Simulation summary

HSE12s predicts that Ca2Co2AgAuGe4 [C222, No. 21] (remark: not the ground state; doubtful) has a volume of 19.4 Å³ per atom.

HSE06 predicts that Pb6CdSTe6 [R3m, No. 160] (-0.75% biaxial strain in the (0001) plane) has a volume of 32.1 Å³ per atom.

LDA gives Sr2AuGa3 [P-6m2, No. 187] a volume of 23.9 Å³ per atom.

SCAN+rVV10 predicts that LaBiO2S [I4mm, No. 107] has a volume of 18.4 Å³ per atom.

GFN1-xTB (tight binding) gives Ga2Al5As5Sb2 [R3m, No. 160] a volume of 23.6 Å³ per atom.

HSE06 predicts that LaPdGa [P-6m2, No. 187] has a volume of 23.1 Å³ per atom.

r²SCAN predicts that Zn4S2SeTe [I-4, No. 82] has a volume of 22.4 Å³ per atom.

HSE06+D3(BJ) predicts that Cl [P21/c, No. 14] (remark: doubtful: it relaxed to a cell whose proportions differ from the given one's by over 8%) has a volume of 29.2 Å³ per atom. Measurements on Cl (Cmce) find a volume of 27.89 Å³/atom (55 K, diffraction).

LDA gives NiAs-type NbS [P63/mmc, No. 194] (+2% uniaxial strain along [1-100]) a volume of 15.1 Å³ per atom. Measurements on unstrained NbS (P63/mmc) find a volume of 15.42 Å³/atom (diffraction).

HSE06 predicts that TiPt6Pd [P4/mmm, No. 123] (at 5 GPa) has a volume of 14.7 Å³ per atom.

PBEsol gives LaLuP2 [P4/mmm, No. 123] a volume of 23.7 Å³ per atom.

r²SCAN predicts that LaCu3 [R-3m] has a volume of 18.6 Å³ per atom.

PBEsol gives Y2ZnIn [Fm-3m, No. 225] (+1.5% biaxial strain in the (110) plane) a volume of 24.3 Å³ per atom.

r²SCAN+D3(BJ) gives HgBe5S3Se3 [P3m1, No. 156] a volume of 17.2 Å³ per atom.

PBE0 predicts that In3GaS6 [R3, No. 146] has a volume of 21.0 Å³ per atom.

r²SCAN predicts that L21 VRu2Si (remark: not the ground state) has a volume of 12.8 Å³ per atom.

SevenNet-l3i5+D3(BJ) (machine-learned potential) gives BiNO2F6 [Cmmm, No. 65] (at 1.5 GPa) a volume of 13.9 Å³ per atom.

r²SCAN gives TaTi2C2N [P3m1, No. 156] a volume of 10.3 Å³ per atom.

r²SCAN predicts that tetragonal WO3 [P4/ncc, No. 130] has a volume of 13.5 Å³ per atom. As measured, it has a volume of 13.74 Å³/atom (diffraction).

TM gives GaTaO4 [F-43m, No. 216] a volume of 25.4 Å³ per atom.

SG4 gives CsLi5Bi2 [P3m1] a volume of 27.8 Å³ per atom.

r²SCAN+rVV10 gives Zn6SeSTe4 [I222] (-0.8% biaxial strain in the (010) plane) a volume of 23.0 Å³ per atom.

r²SCAN+D3(BJ)-ATM predicts that B8 MgTe (+1.5% biaxial strain in the (0001) plane) has a volume of 26.5 Å³ per atom. In the lab, unstrained MgTe (P63mc) shows a volume of 32.42 Å³/atom (diffraction).

HSE06 gives Hf3SnO8 [C2/m] a volume of 12.5 Å³ per atom.